Calculated properties

Crystal & Space group & Case & Functional & Remark & ε(0) & lab value \\
\hline
Ba3SSe2 & P-3m1 & - & PBEsol & - & 14.0 & - \\
ordered Hf$_{0.5}$Zr$_{0.5}$O$_2$ & Pc, no. 7 & -1% isotropic strain within the (001) plane & r2SCAN & - & 22.7 & Hf0.5Zr0.5O2 (alloy, mixed orthorhombic/tetragonal): static permittivity 61 (298 K, 10 nm ALD film, oxygen-deficient (0.1 s ozone dose), 1 kHz, zero bias, small-signal capacitance) \\
YInNb$_2$O$_8$ & P2, no. 3 & - & PBEsol & - & 25.3 & - \\
GaSbO$_4$ & P2$_1$/c, no. 14 & - & r2SCAN & - & 12.4 & - \\
AgNa$_2$YCl$_6$ & R3, no. 146 & - & PBEsol & - & 7.8 & - \\
LiTaO$_2$ & P6$_3$/mmc, no. 194 & - & r²SCAN+D3(BJ) & - & 13.5 & - \\
RbAlSi & P6$_3$/mmc, no. 194 & - & PBEsol & doubtful & 19.9 & - \\
GeN & Pnnm, no. 58 & - & r2SCAN & - & 10.3 & - \\
Ca$_4$N$_2$BrI & R$\bar{3}$m, no. 166 & - & PBEsol & - & 14.4 & - \\
KRbZnSnTe4 & I222 & - & PBEsol & doubtful & 12.7 & - \\
Rb2SeBr4 & I4/mmm & +2% biaxial strain in the (110) plane, other dimensions held & r2SCAN & - & 6.8 & - \\
SnZrICl$_5$ & P1, no. 1 & - & PBEsol & - & 28.3 & - \\
Zn$_3$InAlSe$_6$ & R3, no. 146 & - & PBEsol & doubtful & 10.5 & - \\
ordered SrTe$_{0.25}$Se$_{0.75}$ & P4/mmm, no. 123 & - & r²SCAN+D3(BJ) & - & 10.8 & - \\
Mg$_2$HgZnTe$_4$ & Pmm2, no. 25 & +1.6% isotropic strain within the (100) plane & PBEsol & doubtful & 12.0 & - \\
MgZn$_2$SeTe$_2$ & P3m1, no. 156 & - & PBEsol & doubtful & 10.6 & - \\
AgPN$_2$ & I$\bar{4}$2d, no. 122 & - & r2SCAN & - & 11.2 & - \\
Sr$_2$AlNbO$_6$ & I4/m, no. 87 & +2.4% [110] uniaxial strain & r2SCAN & doubtful & 29.9 & unstrained Sr2AlNbO6 (Fm-3m): static permittivity 18.7 (polycrystal, 90 K, capacitance bridge) \\
NaYAs$_2$O$_7$ & C2, no. 5 & -2% [100] uniaxial strain & PBEsol & - & 11.5 & - \\
ScS2 & C2/m & - & r2SCAN & - & 13.7 & - \\
PbGeSi$_2$O$_8$ & Immm, no. 71 & - & PBEsol & - & 28.1 & - \\
LaPtSbO$_6$ & P312, no. 149 & -0.8% isotropic strain within the (0001) plane & PBEsol & - & 13.7 & - \\
MgHfSiO$_5$ & Cc, no. 9 & - & r2SCAN & - & 10.9 & - \\
MgCdZn$_3$S$_5$ & R3m, no. 160 & - & PBEsol & - & 8.8 & - \\
La2SeSF2 & Imm2 & - & r2SCAN & - & 18.2 & - \\
α-AlF$_3$ & - & - & PBEsol & - & 4.8 & static permittivity 6 \\
wurtzite-stannite Cu$_2$CdSiS$_4$ & - & under 5 GPa pressure & PBEsol & doubtful & 9.9 & - \\
2H-CuAlO$_2$ & - & - & PBEsol & - & 9.6 & CuAlO2 (R-3m): static permittivity 9.3 (single crystal, in the basal plane, infrared reflectance and fringe fit) \\
RbLiZnSe$_2$ & I$\bar{4}$m2, no. 119 & - & r2SCAN & - & 9.5 & - \\
CuAsS$_2$ & Pnma, no. 62 & - & PBEsol & doubtful & 31.4 & - \\
YInF$_4$ & C2/c, no. 15 & - & PBEsol & - & 16.7 & - \\
SrCaNCl & P63mc & - & r2SCAN & - & 13.1 & - \\